[r2SCAN] Sc2GeTe4 [C2/m, monoclinic]: theoretical minimum vertical gap between the valence and conduction bands = 1.18 eV
[HSE06] Bi2Sr2Se5 [P-3m1, trigonal]: theoretical minimum vertical gap between the valence and conduction bands = 1.14 eV
[HSE06+D3] wurtz-stannite SnCdLi2S4: theoretical minimum vertical gap between the valence and conduction bands = 3.20 eV, density ρ = 3.59 g/cc, E_compound − E_competing phases = 1 meV per atom; vs experiment: band gap 3.26 eV (powder, diffuse reflectance)
[HSE06] ZnCd4S5 [R3m, rhombohedral]: theoretical minimum vertical gap between the valence and conduction bands = 2.20 eV
[r2SCAN+D4] SbAs3Te6 [P21/m]: theoretical minimum vertical gap between the valence and conduction bands = 0.56 eV
[HSE06] BeAg2SiSe4 [I-4, tetragonal]: theoretical minimum vertical gap between the valence and conduction bands = 2.44 eV, theoretical band gap with SOC = 2.39 eV
[r2SCAN+rVV10] In3AgSb2Te2 [P-4m2, tetragonal]: theoretical minimum vertical gap between the valence and conduction bands = 0.10 eV
[HSE06] hafnon (hafnium(IV) silicate): theoretical minimum vertical gap between the valence and conduction bands = 7.63 eV, theoretical band gap with SOC = 7.24 eV; vs experiment: HfSiO4 (amorphous): band gap 6.0 eV
[rev-vdW-DF2] Bi2Ge2S5 [P-3m1]: theoretical minimum vertical gap between the valence and conduction bands = 0.60 eV
[HSE06] In6Se7 [P21/m, monoclinic]: theoretical minimum vertical gap between the valence and conduction bands = 0.42 eV; vs experiment: smallest direct gap 0.81 eV (20 K, microthermoreflectance)
[HSE06] ZnCd2Se3 [Cc, monoclinic]: theoretical minimum vertical gap between the valence and conduction bands = 1.69 eV, theoretical band gap with SOC = 1.55 eV, density ρ = 5.43 g/cc, E_compound − E_competing phases = 7 meV per atom; vs experiment: ZnCd2Se3 (alloy, P63mc): band gap 1.99 eV (295 K, photoluminescence)
[HSE06] CaAs2 [I4122, tetragonal]: theoretical minimum vertical gap between the valence and conduction bands = 0.88 eV
[HSE06] In2CuAsTe2 [Cc, monoclinic]: theoretical minimum vertical gap between the valence and conduction bands = 0.70 eV
[HSE06+D3] tungsten(IV) telluride [R3m, rhombohedral]: theoretical minimum vertical gap between the valence and conduction bands = 1.75 eV, density ρ = 10.46 g/cc, E_compound − E_competing phases = 15 meV per atom; vs experiment: WTe2 (Pmn21): density 9.43 g/cm³
[HSE06] AlTbH6 [R-3m, rhombohedral] (remark: 4f levels left out): theoretical minimum vertical gap between the valence and conduction bands = 3.79 eV
[HSEsol] TlTeI3 [P21/c]: theoretical minimum vertical gap between the valence and conduction bands = 1.82 eV, density ρ = 5.81 g/cc, E_compound − E_competing phases = 51 meV per atom
[HSE06] BaAlBO4 [R3]: theoretical minimum vertical gap between the valence and conduction bands = 6.10 eV
[HSE06] InZnAsSe [R3m, rhombohedral]: theoretical minimum vertical gap between the valence and conduction bands = 0.95 eV, theoretical band gap with SOC = 0.82 eV, density ρ = 5.32 g/cc, E_compound − E_competing phases = 46 meV per atom
[HSE06] HgZn3Te4 [I-42m]: theoretical minimum vertical gap between the valence and conduction bands = 1.55 eV, theoretical band gap with SOC = 1.25 eV
[HSE06] AlBiTeO6 [P312, trigonal]: theoretical minimum vertical gap between the valence and conduction bands = 4.08 eV, density ρ = 6.84 g/cc, E_compound − E_competing phases = -29 meV per atom
[HSE06] BaCaTi2O6 [I4mm]: theoretical minimum vertical gap between the valence and conduction bands = 3.55 eV
[HSE06] InHoO3 [P63cm, hexagonal] (remark: 4f levels left out): theoretical minimum vertical gap between the valence and conduction bands = 3.79 eV, theoretical band gap with SOC = 3.53 eV
[HSE06+D3] zirconium(II) chloride [P63/mmc, hexagonal]: theoretical minimum vertical gap between the valence and conduction bands = 2.11 eV, theoretical band gap with SOC = 1.31 eV, density ρ = 4.40 g/cc, E_compound − E_competing phases = -110 meV per atom
[HSE06] Sr2BaO3 [Immm, orthorhombic]: theoretical minimum vertical gap between the valence and conduction bands = 3.94 eV, density ρ = 5.40 g/cc, E_compound − E_competing phases = 23 meV per atom